Calculated properties

[LDA] tetragonal tungsten sulfide WS₃ [P4/ncc, tetragonal]: ΔHf = -0.52 eV per atom
[PBE] TaNb5CN5 [P3m1] (remark: doubtful: it includes the strain energy of another functional's geometry): ΔHf = -0.98 eV per atom
[PET-MAD-S 1.6 (machine-learned potential)] PbMgSSe [Pmm2]: ΔHf = -0.99 eV per atom
[PBE+U] Ba3NbV2O9 [P1]: ΔHf = -3.06 eV per atom
[PBE+D3(BJ)] trigonal TaPBr [P3̄m1, trigonal]: ΔHf = -0.53 eV per atom
[PBEsol] rhombohedral copper zirconium hydride CuZrH₆ [R3̄m, rhombohedral]: ΔHf = -0.05 eV per atom
[MACE-MPA-0 (machine-learned potential)] RuCoAl2 [P4/mmm]: ΔHf = -0.65 eV per atom
[revPBE+D3(BJ)] orthorhombic indium lithium selenide InLi₃Se₂ [Cmme, orthorhombic] (remark: doubtful: it includes the strain energy of another functional's geometry): ΔHf = -0.60 eV per atom
[PBE] monoclinic hafnium tungsten molybdenum oxide HfW₂MoO₈ [P2/m, monoclinic] (remark: doubtful: it includes the strain energy of another functional's geometry): ΔHf = -2.14 eV per atom
[PBEsol] rhombohedral lanthanum ruthenium bismuth oxide LaRu₂BiO₆ [R32, rhombohedral]: ΔHf = -1.63 eV per atom
[PBE] K3ScI6 [Fm-3m]: ΔHf = -1.45 eV per atom
[PET-OMat-S (machine-learned potential)] orthorhombic ordered LiGa₀.₅Al₁.₅ [Pmmm, orthorhombic]: ΔHf = 0.11 eV per atom
[LDA] LiAu2N [P4/mmm]: ΔHf = 0.16 eV per atom
[PBE] hexagonal lanthanum aluminum boride LaAl₂B [P6₂22, hexagonal]: ΔHf = -0.17 eV per atom
[LDA] monoclinic gold gallium chloride AuGaCl₄ [C2/m, monoclinic] (remark: doubtful: it includes the strain energy of another functional's geometry): ΔHf = -0.98 eV per atom
[PBEsol] orthorhombic Co₂Ti₂NiCuAl₆ [Pmm2, orthorhombic]: ΔHf = -0.38 eV per atom
[LDA] orthorhombic AlB₂N₃ [Cmcm, orthorhombic] (remark: doubtful: it includes the strain energy of another functional's geometry): ΔHf = -1.22 eV per atom
[r²SCAN] Zn2SiO4 [I4/mmm] (remark: doubtful: it includes the strain energy of another functional's geometry): ΔHf = -1.75 eV per atom [measured: Zn2SiO4 (R-3): formation enthalpy = -1643.1 kJ/mol (298 K)]
[PBE] orthorhombic tin iron germanide SnFeGe [Ima2, orthorhombic], FM (remark: doubtful: it includes the strain energy of another functional's geometry): ΔHf = 0.02 eV per atom
[PET-MAD-S 1.6 (machine-learned potential)] Ag5In3Sb4 [Pmm2]: ΔHf = 0.09 eV per atom
[SevenNet-l3i5+D3(BJ) (machine-learned potential)] monoclinic HgCd₇S₆Se₂ [Cm, monoclinic]: ΔHf = -0.59 eV per atom
[SevenNet-0+D3(BJ) (machine-learned potential)] rhombohedral barium aluminum zirconium oxide BaAl₂ZrO₆ [R32, rhombohedral]: ΔHf = -2.99 eV per atom
[MACE-MPA-0 (machine-learned potential)] rhombohedral mercury platinum oxide HgPtO₂ [R3̄m, rhombohedral]: ΔHf = -0.19 eV per atom
[PBEsol] cubic perovskite NaNbO₃: ΔHf = -2.54 eV per atom [measured: NaNbO3 (orthorhombic perovskite, Pbcm): formation enthalpy = -1299 kJ/mol (powder, 298 K, oxide melt solution calorimetry with thermochemical cycle)]